First-principles data

[PBE+D3(BJ)] MgAl2S4 (Fd-3m): calculated widest gap near the Fermi level = 2.537 eV, calculated gap between filled and empty levels = 2.537 eV [experiment: MgAl2S4 (Pnma): optical gap 4.33 eV (at 13 K, by optical absorption, on a single crystal)]
[HSE06@PBE] SnGeSi2O8 (No. 1): calculated band gap = 4.88 eV
[PET-OMat-S+D3(BJ) (machine-learned potential)] CoRu7Ge4Si4 (No. 1), far configuration: interaction energy of the pair (negative for attraction) = -0.030 eV
[DFT-r2SCAN] TaNb5N6 (No. 187): lattice constant a = 2.951 Å, lattice constant c = 17.28 Å
[PBE+D3+SOC] MgTe, (10-10) surface slab, approximately 12 Å thick, with S on the outermost Te sites: electron affinity = 3.22 eV
[DFT-PBEsol] Co2AgCu (No. 8), (010) facet, t_film = 3.9 Å: net magnetic moment = 0.91 μB per atom
[SevenNet-0+D3(BJ) (machine-learned potential)] tetragonal GeO2: volume = 9.6 Å³ per atom [experiment: volume 9.22 Å³/atom (diffraction)]
[DFT-PBEsol] Al2In2GaP3As2 (Pm): hole mass (harmonic mean over directions) = 0.212 m_e, energy of mixing from In4GaP3As2 and Al4GaP3As2 in the R3m structure = 4.651 meV/atom
[r2SCAN+rVV10+SOC] W2Nb2Se3STe4 (No. 156) (remark: doubtful: it includes the strain energy of another functional's geometry): formation energy = -0.52 eV per atom
[DFT-PBE] fcc Pt, (001) facet, t_film = 4.0 Å: work function = 5.75 eV [experiment: Pt (fcc, Fm-3m): work function 5.5 eV (polycrystal)]
[PBE0@PBE] MgZn4S4Se (No. 8): calculated widest gap near the Fermi level = 3.546 eV, calculated gap between filled and empty levels = 3.546 eV
[DFT-PBE] Cs2FeCdC6N6 (Fm-3m), neutral C-on-N antisite, 32-atom cell: net spin moment of the cell = 1 μB, largest spin moment on one atom = 0.638 μB